Compound  Symmetry  Case  Method  Remark  Result  observed
FeSeO  #14  -2.4% biaxial strain in the (100) plane  DFT-HSE06  -  a-axis lattice constant 5.378 Å; lattice constant b 5.111 Å; c 5.222 Å; volumetric mass density 7.163 g/cm^3; average nearest-neighbor distance ⟨d_NN⟩ 1.904 Å; shortest Se–X distance (X in the first shell) 1.839 Å  -
Al4CuZnO8  #216  at 4 GPa  DFT-r2SCAN  -  a-axis lattice constant 8.029 Å; volumetric mass density 4.682 g/cm^3; average nearest-neighbor distance ⟨d_NN⟩ 1.904 Å; shortest Cu–X distance (X in the first shell) 1.938 Å; maximum first-shell bond length around copper 1.938 Å; volume change -1.805 %  -
SnNbTiHf  #99  -  DFT-r2SCAN  -  a-axis lattice constant 3.515 Å; c 6.317 Å; volumetric mass density 9.320 g/cm^3; average nearest-neighbor distance ⟨d_NN⟩ 2.904 Å  -
Pd2AgCu3  P4/mmm  -  DFT-r2SCAN  -  a-axis lattice constant 3.022 Å; c 8.917 Å; volumetric mass density 10.42 g/cm^3; average nearest-neighbor distance ⟨d_NN⟩ 2.586 Å  -
Rh4TiMg3  #123  +1.2% uniaxial strain along [001]  DFT-r2SCAN  -  a-axis lattice constant 4.319 Å; c 6.283 Å; volumetric mass density 7.542 g/cm^3; average nearest-neighbor distance ⟨d_NN⟩ 2.657 Å; shortest Mg–X distance (X in the first shell) 2.643 Å; maximum first-shell bond length around magnesium 2.699 Å  -
21H-SiC  -  -3% biaxial strain in the (0001) plane  DFT-r2SCAN  -  a-axis lattice constant 2.986 Å; c 53.17 Å; volumetric mass density 3.405 g/cm^3; average nearest-neighbor distance ⟨d_NN⟩ 1.843 Å; shortest C–X distance (X in the first shell) 1.842 Å; maximum first-shell bond length around carbon 1.884 Å  unstrained SiC (19H, P3m1): a = 3.08, c = 47.85 Å; unstrained SiC (phase not stated): density 3200 kg/m³ (filament)
Pb4Mn  #69  -1% biaxial strain in the (001) plane  DFT-r2SCAN  not the ground state  a-axis lattice constant 6.643 Å; lattice constant b 6.660 Å; c 13.21 Å; volumetric mass density 10.04 g/cm^3; average nearest-neighbor distance ⟨d_NN⟩ 2.920 Å; shortest Pb–X distance (X in the first shell) 2.920 Å  -
Co4Rh3Ni  #99  -1.5% uniaxial strain along [110]  DFT-PBEsol  -  a-axis lattice constant 2.578 Å; c 13.99 Å; volumetric mass density 10.77 g/cm^3; average nearest-neighbor distance ⟨d_NN⟩ 2.486 Å; shortest Ni–X distance (X in the first shell) 2.555 Å; maximum first-shell bond length around nickel 2.581 Å  -
Zn4Au4Sr5BaAs8  #12  at 0.5 GPa  DFT-r2SCAN  -  a-axis lattice constant 32.54 Å; lattice constant b 4.409 Å; c 7.642 Å; volumetric mass density 6.930 g/cm^3; average nearest-neighbor distance ⟨d_NN⟩ 2.732 Å; shortest Au–X distance (X in the first shell) 2.519 Å  -
Co2Cu5Ni5  C2/m  -0.75% biaxial strain in the (001) plane  DFT-r2SCAN  -  a-axis lattice constant 10.53 Å; lattice constant b 3.424 Å; c 8.063 Å; volumetric mass density 9.263 g/cm^3; average nearest-neighbor distance ⟨d_NN⟩ 2.442 Å; shortest Cu–X distance (X in the first shell) 2.442 Å  -
Zr4TiHfSi4  #83  +1% biaxial strain in the (001) plane  DFT-r2SCAN  -  a-axis lattice constant 7.034 Å; c 3.699 Å; volumetric mass density 6.385 g/cm^3; average nearest-neighbor distance ⟨d_NN⟩ 2.637 Å; shortest Ti–X distance (X in the first shell) 2.768 Å; maximum first-shell bond length around titanium 2.768 Å  -
Al3Ir2Mn  #123  -  DFT-PBEsol  -  a-axis lattice constant 2.948 Å; c 8.970 Å; volumetric mass density 11.09 g/cm^3; average nearest-neighbor distance ⟨d_NN⟩ 2.554 Å; shortest Al–X distance (X in the first shell) 2.531 Å; maximum first-shell bond length around aluminum 3.050 Å  -
VMgF6  #139  -  DFT-r2SCAN  -  a-axis lattice constant 5.385 Å; c 7.612 Å; volumetric mass density 2.847 g/cm^3; average nearest-neighbor distance ⟨d_NN⟩ 1.859 Å  -
MoW3Ge2Si6  #6  +2% uniaxial strain along [010]  DFT-r2SCAN  -  a-axis lattice constant 4.551 Å; lattice constant b 4.673 Å; c 7.914 Å; volumetric mass density 9.482 g/cm^3; average nearest-neighbor distance ⟨d_NN⟩ 2.584 Å; shortest Mo–X distance (X in the first shell) 2.592 Å  -
AuRbSe  #63  +2% biaxial strain in the (001) plane  DFT-PBEsol  -  a-axis lattice constant 6.898 Å; lattice constant b 8.528 Å; c 6.677 Å; volumetric mass density 6.112 g/cm^3; average nearest-neighbor distance ⟨d_NN⟩ 2.781 Å; shortest Rb–X distance (X in the first shell) 3.496 Å  AuRbSe (Cmcm): a = 6.782, b = 8.332, c = 6.744 Å (diffraction, on the paper's own axes)
Mg4Ba4AsP3O2  #38  -3% biaxial strain in the (010) plane  DFT-HSE06  -  a-axis lattice constant 5.967 Å; lattice constant b 6.173 Å; c 16.23 Å; volumetric mass density 4.701 g/cm^3; average nearest-neighbor distance ⟨d_NN⟩ 2.497 Å; shortest O–X distance (X in the first shell) 2.146 Å  -
Ga2In4Te3Se3  #156  -2.4% biaxial strain in the (0001) plane  HSE06+D3  -  a-axis lattice constant 3.995 Å; c 26.39 Å; volumetric mass density 5.547 g/cm^3; average nearest-neighbor distance ⟨d_NN⟩ 2.640 Å; shortest In–X distance (X in the first shell) 2.608 Å; maximum first-shell bond length around indium 2.787 Å  -
Ga2BaGeO6  #148  R-3 order with 67% unlike pairs  DFT-HSE06  -  a-axis lattice constant 5.052 Å; c 18.72 Å; volumetric mass density 5.361 g/cm^3; average nearest-neighbor distance ⟨d_NN⟩ 1.995 Å  -
Sb4SSeTe4  -  sheet  DFT-r2SCAN  -  a-axis lattice constant 4.173 Å; lattice constant b 7.313 Å; average nearest-neighbor distance ⟨d_NN⟩ 2.845 Å; thickness d from the bottommost to the topmost atom 7.384 Å; shortest Te–X distance (X in the first shell) 2.887 Å; maximum first-shell bond length around tellurium 3.319 Å  -
CsAs4N3O6  #191  -  DFT-HSE06  -  a-axis lattice constant 5.257 Å; c 10.58 Å; volumetric mass density 3.740 g/cm^3; average nearest-neighbor distance ⟨d_NN⟩ 1.775 Å; shortest Cs–X distance (X in the first shell) 3.338 Å; maximum first-shell bond length around cesium 3.338 Å  -
RhVTi  #13  -  DFT-r2SCAN  -  a-axis lattice constant 6.052 Å; lattice constant b 6.198 Å; c 9.677 Å; volumetric mass density 7.777 g/cm^3; average nearest-neighbor distance ⟨d_NN⟩ 2.540 Å; β (conventional cell) 108.3 degrees  -
KHSeO3  #2  -  DFT-r2SCAN  -  a-axis lattice constant 5.001 Å; lattice constant b 5.720 Å; c 6.655 Å; volumetric mass density 3.270 g/cm^3; average nearest-neighbor distance ⟨d_NN⟩ 1.631 Å  -
Mo2TiHfSi4  #25  at 1.5 GPa  DFT-r2SCAN  -  a-axis lattice constant 3.172 Å; lattice constant b 7.886 Å; c 4.869 Å; volumetric mass density 7.235 g/cm^3; average nearest-neighbor distance ⟨d_NN⟩ 2.579 Å; shortest Hf–X distance (X in the first shell) 2.683 Å  -
Rh8Ni  I4/mmm  -  DFT-PBEsol  -  a-axis lattice constant 7.960 Å; c 3.754 Å; volumetric mass density 12.31 g/cm^3; average nearest-neighbor distance ⟨d_NN⟩ 2.645 Å  -